Compound & Space group & System & expt. & Functional & Remark & Result \\
\hline
NbHf$_3$O$_8$ & P2/m, no. 10 & - & - & r²SCAN & - & cell length a 4.833 Å; b-axis length 3.164 Å; c-axis length 9.640 Å; crystal density 8.520 g/cm3; average nearest-neighbour interatomic distance 2.057 Å; interaxial angle β in the conventional cell 90.48 deg \\
VCo$_3$Si$_4$ & R3, no. 146 & - & - & SevenNet-l3i5 (machine-learned potential) & - & bulk elastic modulus 195 GPa \\
MoGa & P2$_1$3, no. 198 & - & - & GGA-PBEsol & - & calculated E$_{gap}$ 0.00 eV \\
MoPtS$_4$ & P2/m, no. 10 & - & - & PBE+D3(BJ) & - & N(E) within ~0.2 eV of E$_F$ 0.554 states/eV per atom \\
In3Al2As4Sb & Cm & - & - & PET-OMAD-S (machine-learned potential) & - & cell volume per atom 27.2 Å³ per atom \\
Zn$_3$Mn$_4$O$_6$F$_6$ & I$\bar{4}$3m, no. 217 & - & - & PBE+U & - & magnetic moment per atom 0.84 μB/atom \\
In3GaAs3Sb & Pm & - & - & PET-OMAD-S (machine-learned potential) & - & cell volume per atom 28.4 Å³ per atom \\
La$_2$TaNbO$_8$ & P2, no. 3 & - & - & vdW-DF2 & - & hole effective mass m$_h$* harmonically averaged over directions 1.991 mₑ \\
theta-TaN & P-6m2 & +3% biaxial strain in the (0001) plane & unstrained TaN (P-6m2): volume = 10.78 Å³/atom (diffraction) & LDA & - & cell volume per atom 10.9 Å³ per atom \\
Pd$_3$Ni$_3$GeSi$_2$ & P$\bar{6}$, no. 174 & at 12 GPa & - & GGA-PBEsol & - & volume strain ε$_V$ -5.094 % \\
ZrCl$_4$ & P2/c, no. 13 & at 1.5 GPa & - & r2SCAN+D3(BJ) & doubtful & hole effective mass m$_h$* harmonically averaged over directions 1.480 mₑ \\
CdZn$_2$O$_3$ & Cm, no. 8 & +1.5% uniaxial strain along [100] & - & HSE06@PBE & - & calculated E$_{gap}$ 1.76 eV \\